BaSrCu4V4O16 (I-42d, tetragonal) was studied in r²SCAN+U, where its ρ_calc equals 4.75 g/cc and its E_hull (compound itself excluded from the hull) equals 7 meV atom⁻¹.
Within r2SCAN, Zr4GeSb7 (Pm, monoclinic) is found to have a calculated E_gap of 0.0 eV.
Within GW (G0W0 from r²SCAN), Al4SiC4 (P6_3mc, hexagonal) is found to have a calculated E_gap of 2.2 eV. Experimentally, it has a band gap of 2.4 eV (hexagonal, single crystal, UV-Vis-NIR transmittance).
the Ga2SbAs(102) surface (I-42d, tetragonal) was studied in r2SCAN, where its surface energy equals 0.6 J/m^2.